Computed values

Within GLLB-SC, Sr2ZrSnO6 (P4/m) (+0.5% biaxial strain in the (110) plane) is found to have a theoretical Eg^dir of 6.387 eV.

Experiment gives WS2 (P63/mmc) a band gap of 1.4 eV (layered van der Waals crystal, 300 K, ionic liquid-gated ambipolar transistor transfer curves). Within DFT (LDA), tungstenite (tungsten(IV) sulfide) (P63/mmc) is found to have a theoretical band gap of 0.83 eV.

Within DFT-r2SCAN, orthorhombic copper germanium selenide (Imm2) ((001) plane strained biaxially by +1%, remaining dimensions unchanged) is found to have an average nearest-neighbour interatomic distance of 2.401 Å, a smallest first-neighbour distance of selenium of 2.388 Å and a maximum first-shell bond length around selenium of 2.521 Å.

Cd3Zn3STe5 (P3m1) was studied in PET-OMat-S+D3(BJ) (machine-learned potential) (remark: without LO-TO splitting), where its ω_max(Γ) equals 277 cm-1.

Within DFT-PBEsol, a 2D form of W2Mo2S5Se3 (uniaxial strain εyy = +2.4%, y in-plane and ⊥ shortest lattice vector) is found to have a CBM effective mass of 0.40 m0.

Within LDA (VWN), VPtS4 (P2/m) is found to have a magnetization M of 0.18 μ_B/atom.

CrV3O6 (R3m) (in the unit cell of TiV3O6) was studied in DFT-PBE (remark: doubtful), where its density of states N(E) averaged over approximately EF ± 0.2 eV equals 0.438 states/eV per atom.

HfSO5 (Pnma) was studied in DFT-PBE, where its enthalpy of formation equals -2.23 eV/atom.

As measured, Cs2SbCl6 (I41/amd) has a = 10.465, c = 21.009 Å (powder neutron diffraction). Cs2SbCl6 (I41/amd) was studied in DFT-PBEsol, where its lattice constant a equals 10.35 Å, its c-axis lattice parameter equals 20.60 Å, its density ρ equals 3.614 g/cm^3, its average nearest-neighbour interatomic distance equals 2.761 Å, its smallest first-neighbour distance of cesium equals 3.609 Å and its maximum first-shell bond length around cesium equals 3.711 Å.

In the lab, VCo2Sn (Fm-3m) shows a = 5.98 Å (L2_1). VCo2Sn (Fm-3m) was studied in DFT-PBE, where its density ρ equals 8.751 g/cm^3, its average nearest-neighbour interatomic distance equals 2.607 Å, its lattice constant a equals 6.020 Å and its avg. NN distance at the Sn site (8 neighbors) equals 2.607 Å.

When unstrained In0.5Ga0.5P (alloy, F-43m) is measured, the highest zone-centre phonon is 372 cm⁻¹ (infrared transmission). CuPt-ordered In0.5Ga0.5P ((0001) plane strained biaxially by +1.5%, remaining dimensions unchanged) was studied in DFT-PBE (remark: without LO-TO splitting), where its ω_max(Γ) equals 328 cm-1.

Within DFT-PBEsol, a 2D form of InSbSe2Te is found to have an enthalpy of formation of -0.24 eV/atom.

ordered Zr0.25Hf0.75O2 (Cmmm) was studied in DFT (LDA), where its arithmetic mean of the Voigt and Reuss shear moduli equals 104.1 GPa, its E_VRH equals 271.7 GPa, its polycrystalline Poisson's ratio ν (Hill average) equals 0.306, its polycrystalline longitudinal sound velocity equals 6.603 km s⁻¹ and its polycrystalline transverse sound velocity equals 3.493 km s⁻¹.

Within GFN1-xTB (tight binding), ordered AlP0.5As0.5 (Ima2) is found to have an arithmetic mean of the Voigt and Reuss shear moduli of 33.42 GPa, an E_VRH of 86.36 GPa, a highest zone-center phonon frequency of the computed cell of 388.8 cm-1 and an E − E(R3m ordering) of -1.144 meV atom⁻¹.

ordered In0.5Al0.5P (P-4m2) (-0.5% biaxial strain parallel to (001)) was studied in CHGNet 0.3.0+D3(BJ) (machine-learned potential), where its mean atomic volume equals 22.2 A^3/atom.

A sheet of Sb2SeTe2 (+0.75% uniaxial strain along a shortest lattice vector) was studied in WC, where its theoretical band gap equals 0.74 eV.

Within DFT-PBE, AlIn2P2As (I-4m2) is found to have a theoretical Eg^dir of 0.736 eV.

Within DFT-HSE06, Rb2PbCdCl6 (P4/mmm) is found to have a theoretical band gap of 1.98 eV.

Within DFT-r2SCAN, Ga2NP (R3m) (in the unit cell of Al2NP) is found to have a density of states N(E) averaged over approximately EF ± 0.2 eV of 0.060 states/eV per atom.

Within DFT (LDA), Ge7Si (R3) (+2.25% shear strain between [0001] and [1-100]) is found to have a density of states N(E) averaged over approximately EF ± 0.2 eV of 0.173 states/eV per atom, a strain energy per atom of 1.595 meV atom⁻¹ and a shear stress σs of 1.124 GPa.

AgNi (P4/mmm) was studied in EAM (force field), where its mean atomic volume equals 14.5 A^3/atom.

When CrSb (P63/mmc) is measured, the ordered moment is 2.7 μB (hexagonal, for Cr, neutron diffraction). Within DFT (LDA), NiAs-type chromium monoantimonide (P63/mmc) is found to have a density of states N(E) averaged over approximately EF ± 0.2 eV of 0.582 states/eV per atom, an average Fermi velocity of 4.557 10⁵ m/s, a spin polarization near EF of 29.39 % and a largest local spin magnetic moment μ_spin of 2.986 Bohr magnetons.

Within DFT-PBEsol, K2TaNbO6 (P4/mmm) is found to have a density ρ of 5.896 g/cm^3, an average nearest-neighbour interatomic distance of 2.154 Å, a lattice constant a of 3.981 Å, a c-axis lattice parameter of 7.963 Å and a smallest separation between any niobium atom and another atom of 1.990 Å.

TiW (P21/m) (+0.5% biaxial strain parallel to (001)) was studied in DFT-PBEsol, where its theoretical band gap equals 0.00 eV.